First-principles data

Calculations on the (11-20) surface of TiHf2NbC4 (space group R3m) (4.8 Å film) with DFT-r2SCAN yield a mean density of states in a window of roughly ±0.2 eV centred on EF of 0.396 states/eV per atom. With DFT-PBEsol, we obtain for a (010) film of Ga2Sr2BaSi2 (slab thickness of about 12 Å, indexed in the ordered cell, Ba atoms nearest the surface replaced with La) a mean density of states in a window of roughly ±0.2 eV centred on EF of 0.587 states/eV per atom. With DFT-r2SCAN, we obtain for the Bi2Zn2Ca (10-11) surface (space group P-3m1) (film thickness 10.4 Å) a surface formation energy of 0.28 J/m2. With DFT-HSE06, we obtain for MgCa3F8 (space group Immm) an average distance between Ca and its 6 nearest neighbours of 2.259 Å. With PET-MAD-S 1.6 (machine-learned potential), we obtain for MoTa4 (space group R-3m) a shear modulus (VRH average) of 61.40 GPa, an isotropic Young's modulus in the Voigt–Reuss–Hill (VRH) scheme of 162.5 GPa, an elastic stiffness coefficient c11 of 237.7 GPa, an elastic stiffness coefficient c12 of 115.9 GPa, an elastic stiffness coefficient c13 of 106.4 GPa and an elastic stiffness coefficient c33 of 248.5 GPa. Calculations on the CuGePSe (11-20) surface (space group R3m) (film thickness 13.4 Å) with DFT-r2SCAN yield a calculated band gap of 0.00 eV. Calculations on Mg substituting for Sn in alpha-Sn (space group Fd-3m) (1 in 32) with BEEF-vdW yield a substitutional energy of 0.65 eV. Calculations on the AuNiPd2 (10-10) surface (space group R-3m) (film thickness 7.9 Å) with HISS (remark: doubtful: the cells may be in different spin or electronic states, so their differences needn't come from the stated change) yield a mean density of states in a window of roughly ±0.2 eV centred on EF of 0.250 states/eV per atom, a spin polarization P close to the Fermi level of -18.32 % and a largest atomic spin magnetic moment of 1.567 Bohr magnetons. Calculations on Ag substituting for Cu in Cu2InGaS4 (space group I-42m) (25% Ag) with DFT-HSE06 yield a calculated max. energy gap near EF of 1.459 eV and a calculated E_LUMO − E_HOMO of 1.459 eV. With DFT-PBEsol, we obtain for Ga4SiGeSe2 (space group I-4) a volume of 23.6 Å³ per atom. Calculations on a neutral vacant astatine site (next to 1 Mg and 2 Sn) in a sheet of SnMgAt4 (36-atom simulation cell, with respect to the elemental phases) with DFT-r2SCAN yield an energy of formation of 2.25 eV. Calculations on a chromium substitutional on titanium in TiZr2HfN4 (space group P-6m2) (1/4 substitution) with DFT-r2SCAN (remark: doubtful: the cells may be in different spin or electronic states, so their differences needn't come from the stated change) yield a mean density of states in a window of roughly ±0.4 eV centred on EF of 0.255 states/eV per atom. Calculations on the Mg2SeTe (110) surface (space group P4/mmm) (film thickness 17.1 Å) with DFT-HSE06 yield a calculated band gap of 1.73 eV. Calculations on a neutral vacant nitrogen site in InN (space group I4/mmm) (biaxial ε∥ = -2.4% on (001), 32 atoms/cell) with DFT (LDA) yield a mean density of states in a window of roughly ±0.4 eV centred on EF of 0.126 states/eV per atom. With DFT-PBEsol, we obtain for the FeMgRb2H6 (11-20) surface (space group P-3m1) (film thickness 11.9 Å) an electron affinity (EA) of 1.72 eV. Calculations on the Sn2AuPdLa (100) surface (space group P4/nmm) (film thickness 9.2 Å) with DFT-PBEsol yield a work function of 4.15 eV. With r2SCAN+SOC, we obtain for the (001) surface of TaPt2 (space group I4/mmm) (4.2 Å film) a mean density of states in a window of roughly ±0.2 eV centred on EF of 1.131 states/eV per atom. With HSE12, we obtain for the Po (10-10) surface (space group R-3m) (film thickness 12.4 Å) (remark: doubtful: it includes the strain energy of another functional's geometry) a surface formation energy of 0.18 J/m2. Calculations on the Zr3HfN2 (010) surface (space group Amm2) (film thickness 15.2 Å) with DFT (LDA) (remark: doubtful: it includes the strain energy of another functional's geometry) yield a surface formation energy of 2.53 J/m2. With GAM, we obtain for a sodium substitutional on selenium (site 2 of 2) in gamma-InSe (space group R3m) (1/14 substitution) a calculated max. energy gap near EF of 0.869 eV and a calculated E_LUMO − E_HOMO of 0.000 eV. When undoped InSe (γ, R3m) is measured, the band gap is 1.25 eV (single crystal, 298 K, PL peak energy, exfoliated multilayer flake about 20 nm thick, photoluminescence). Calculations on S substituting for Te (site 3 of 4) in Cd2ZnSeTe2 (space group P3m1) (1 in 16) with vdW-DF yield a calculated max. energy gap near EF of 0.336 eV and a calculated E_LUMO − E_HOMO of 0.336 eV. With DFT-PBEsol, we obtain for the GaInSSe (100) surface (space group P2/m) (film thickness 18.9 Å) a mean nearest-neighbour distance of 2.440 Å, a z_max − z_min of the slab's atomic positions of 18.66 Å and a closest atom–atom distance of 2.364 Å. Calculations on Pd3Zr (space group I4/mmm) with PET-OMat-S (machine-learned potential) yield a volume of 16.5 Å³ per atom. Experiment gives Pd3Zr (P63/mmc) a volume of 15.74 Å³/atom (diffraction). Calculations on a copper substitutional on silver in AgCo3Ti8 (space group P4/mmm) (1/4 substitution) with DFT-r2SCAN (remark: doubtful) yield a substitutional energy of 0.04 eV.